{"formula": "YCu2Al3", "sg": "P6/mmm", "case": "Hg substituting for Al, 1 in 18", "xc": "GAM", "density of states within about 0.4 eV of the Fermi level [states/eV per atom]": 0.263}
{"formula": "CaGeO3", "sg": "R-3", "case": "(11-20) surface, 7.7 Å film", "xc": "HSE06", "calculated band gap [eV]": 4.37}
{"formula": "strontium magnesium germanide (SrMgGe)", "sg": "Pnma", "case": "(100) face, 7.8 Å slab", "xc": "r²SCAN", "surface energy [J/m2]": 1.02}
{"formula": "Ti4Mn2FePd intermetallic", "sg": "I-4m2", "xc": "SevenNet-0 (machine-learned potential)", "volume [Å³/atom]": 13.7}
{"formula": "lanthanum selenide (LaSe2)", "sg": "Immm", "xc": "r²SCAN", "calculated band gap [eV]": 1.34, "measured": "LaSe2 (P21/c): band gap = 1.06 eV (film, optical transmission)"}
{"formula": "Hf3GeCN", "sg": "P-3m1", "xc": "r²SCAN", "formation energy [eV/atom]": -1.21}
{"formula": "Y6MnSn2 intermetallic", "case": "(10-10) slab, film thickness ~14 Å, plane indexed on the ordered lattice, Pb replacing the outermost Sn atoms", "xc": "GGA-PBEsol", "work function [eV]": 3.25}
{"formula": "Na3Sr2CaSb2Bi", "sg": "Amm2", "case": "(010) face, 13.9 Å slab", "xc": "vdW-DF2", "ionization energy [eV]": 3.12}